Calculated properties

[PBEsol] monoclinic ordered Hf₂.₅Ti₁.₅Cr₃ [Pm]: density of states N(E) averaged over approximately EF ± 0.4 eV = 1.217 states/eV per atom
[WC] trigonal As2 Bi2 Hf3 Ti1 [P3̄m1], P-3m1 order with 50% unlike pairs: density of states N(E) averaged over approximately EF ± 0.4 eV = 0.376 states/eV per atom
[r2SCAN] orthorhombic Al6 Co8 Ge1 In1 [Fmmm]: density of states N(E) averaged over approximately EF ± 0.4 eV = 0.435 states/eV per atom, electron spin polarization in an energy window around EF = 36.99 %, max. atomic spin moment ms = 0.634 Bohr magnetons
[WC] Pd8Zn2Bi [C2/m]: density of states N(E) averaged over approximately EF ± 0.4 eV = 0.496 states/eV per atom
[HSE06] monoclinic C6 Hf1 Mo2 Ta4 Zr1 [Pm], +0.75% biaxial strain in the (010) plane: density of states N(E) averaged over approximately EF ± 0.4 eV = 0.172 states/eV per atom, total energy per atom referenced to zero strain = 2.549 meV/atom, average of the two in-plane principal stresses (tension taken as positive) = 4.427 GPa
[LDA] CrCu3 [I4/mmm]: density of states N(E) averaged over approximately EF ± 0.4 eV = 0.451 states/eV per atom, G_Hill = 74.46 GPa, VRH-averaged elastic modulus E = 195.2 GPa, max. Γ phonon freq. (computed cell) = 284.2 cm^-1, max. atomic spin moment ms = 2.848 Bohr magnetons, magnetocrystalline anisotropy energy (MAE, easy axis positive) = -0.011 meV/atom
[HSE06] Fe3Mn2Pt4Au3 [P2/m], on the lattice of Fe3Mn2Pt4Ni3: density of states N(E) averaged over approximately EF ± 0.4 eV = 0.261 states/eV per atom, electron spin polarization in an energy window around EF = -32.97 %, max. atomic spin moment ms = 4.044 Bohr magnetons
[r2SCAN] rhombohedral C3 Ge4 Si6 Ta1 [R3m]: density of states N(E) averaged over approximately EF ± 0.4 eV = 0.192 states/eV per atom
[r2SCAN] monoclinic F1 Na2 S2 V1 [C2/m], at 8 GPa: density of states N(E) averaged over approximately EF ± 0.4 eV = 0.290 states/eV per atom, max. atomic spin moment ms = 1.542 Bohr magnetons
[PBEsol+D3(BJ)-ATM] Sr3Ta2TiO9 [P-3m1], -2.4% uniaxial strain along [11-20], other dimensions held: density of states N(E) averaged over approximately EF ± 0.4 eV = 0.206 states/eV per atom, total energy per atom referenced to zero strain = 7.513 meV/atom, σ_uniaxial (tensile > 0) = -8.314 GPa
[r2SCAN] Fe2Ni12GaGe [I4/mmm]: density of states N(E) averaged over approximately EF ± 0.4 eV = 0.559 states/eV per atom, electron spin polarization in an energy window around EF = -48.21 %, max. atomic spin moment ms = 3.163 Bohr magnetons
[PBEsol] tetragonal Ba2 Co1 N1 Pt1 [P4/mmm]: density of states N(E) averaged over approximately EF ± 0.4 eV = 0.443 states/eV per atom, max. atomic spin moment ms = 0.799 Bohr magnetons
[LDA] rhombohedral Mg2 S5 Se2 Sn5 [R3m], -1.6% biaxial strain in the (10-10) plane: density of states N(E) averaged over approximately EF ± 0.4 eV = 0.064 states/eV per atom
[r2SCAN] orthorhombic Ag3 Al1 La2 [Fmmm]: density of states N(E) averaged over approximately EF ± 0.4 eV = 0.758 states/eV per atom
[r2SCAN] monoclinic Ba2 Bi4 Ca1 Cu4 Sr1 [C2/m]: density of states N(E) averaged over approximately EF ± 0.4 eV = 0.168 states/eV per atom
[LDA] zeta-FeZn₁₃, +2.4% biaxial strain in the (001) plane: density of states N(E) averaged over approximately EF ± 0.4 eV = 0.290 states/eV per atom
[PBEsol] Ca2LaAg2Ga7 [R-3m], on the lattice of Ca2LaAg2Al7: density of states N(E) averaged over approximately EF ± 0.4 eV = 0.383 states/eV per atom
[LDA] monoclinic As2 C1 Mn2 O2 [C2/m]: density of states N(E) averaged over approximately EF ± 0.4 eV = 0.285 states/eV per atom, max. atomic spin moment ms = 4.077 Bohr magnetons
[TASK] tetragonal Al1 Ca1 Ir1 Ti1 [P4/nmm] (remark: doubtful): density of states N(E) averaged over approximately EF ± 0.4 eV = 0.288 states/eV per atom
[r²SCAN+rVV10] Ti2ZrMoS8 [P2/m]: density of states N(E) averaged over approximately EF ± 0.4 eV = 0.281 states/eV per atom, electron spin polarization in an energy window around EF = 36.34 %, max. atomic spin moment ms = 1.372 Bohr magnetons
[HSE03] monoclinic C3 Nb5 Ta1 Te6 [Cm], on the lattice of TaNb5C3Se6: density of states N(E) averaged over approximately EF ± 0.4 eV = 0.237 states/eV per atom
[LDA] tetragonal Ga5 Mn2 [P4/mbm]: density of states N(E) averaged over approximately EF ± 0.4 eV = 0.508 states/eV per atom, electron spin polarization in an energy window around EF = -19.97 %, max. atomic spin moment ms = 1.957 Bohr magnetons; vs experimental value: ordered moment 1.777 μB (for Mn, neutron diffraction)
[vdW-DF-C09] hexagonal S8 Ta1 W3 [P6̄m2] (remark: doubtful): density of states N(E) averaged over approximately EF ± 0.4 eV = 0.182 states/eV per atom
[r2SCAN] monoclinic Al1 S1 Te1 [P2₁/c] (remark: doubtful): density of states N(E) averaged over approximately EF ± 0.4 eV = 0.179 states/eV per atom